Within r²SCAN, NaSbN2 in I-42d is found to have an average volume per atom of 15.6 Å3/atom.

Within PBE, NiPd2Be2 in I4/mmm is found to have an average volume per atom of 11.2 Å3/atom.

SrAlGeH in P3m1 was studied in HSE06, where its average volume per atom equals 19.4 Å3/atom.

cubic MoC was studied in r²SCAN, where its average volume per atom equals 10.4 Å3/atom.

YbZnSi in P63/mmc was studied in r²SCAN, where its average volume per atom equals 19.4 Å3/atom.

La3Be2Ga3WO14 in P321 was studied in PBEsol, where its average volume per atom equals 12.2 Å3/atom.

Within r²SCAN, Cs2MoAs2 in R-3 is found to have an average volume per atom of 34.2 Å3/atom.

Within r²SCAN, CuGaGeS4 in I-4 is found to have an average volume per atom of 20.5 Å3/atom.

LaRuGeO in P4/nmm was studied in r²SCAN, where its average volume per atom equals 18.6 Å3/atom.

Within r²SCAN, YbThNi2Sn in Imm2 is found to have an average volume per atom of 20.5 Å3/atom.

Within r²SCAN+rVV10, RbF3 in Pnnm is found to have an average volume per atom of 18.5 Å3/atom.

Within r²SCAN, K3LiCa4(BO3)4 in R3 is found to have an average volume per atom of 14.4 Å3/atom.

Fe3Si in Pm-3m was studied in PBE, where its average volume per atom equals 11.4 Å3/atom. As measured, Fe3Si (Fm-3m) has a volume of 11.24 Å³/atom (diffraction).

Within r²SCAN+rVV10, BiHF6 in P21 is found to have an average volume per atom of 12.9 Å3/atom.

Tl4(I2)(IO3)2I2 in C2/m was studied in r²SCAN+rVV10, where its average volume per atom equals 26.9 Å3/atom.

cubic double perovskite Pb2MgWO6 was studied in r²SCAN, where its average volume per atom equals 12.7 Å3/atom. In the lab, Pb2MgWO6 (Pnma) shows a volume of 12.88 Å³/atom (diffraction).

Within r²SCAN+rVV10, ReTc5Sn2As12 in Cmc21 is found to have an average volume per atom of 17.1 Å3/atom.

ZrSiTe in P4/nmm was studied in PBE, where its average volume per atom equals 23.3 Å3/atom. Measurements on it find a volume of 21.58 Å³/atom (diffraction).

Within r²SCAN, Mg2Ir3Zn in P63/mmc is found to have an average volume per atom of 16.0 Å3/atom.

Li7BeB in P-6m2 was studied in r²SCAN, where its average volume per atom equals 17.9 Å3/atom.

Within r²SCAN+rVV10, CsNa2As in Fm-3m is found to have an average volume per atom of 28.0 Å3/atom.

Within r²SCAN, HgTl3 in Pm-3m is found to have an average volume per atom of 28.8 Å3/atom.

NaI3O8 in P-421m was studied in r²SCAN, where its average volume per atom equals 17.1 Å3/atom.

Ti2Ga in P63/mmc was studied in r²SCAN+rVV10, where its average volume per atom equals 15.8 Å3/atom. As measured, Ti2Ga (P63/mmc) has a volume of 16.15 Å³/atom (diffraction).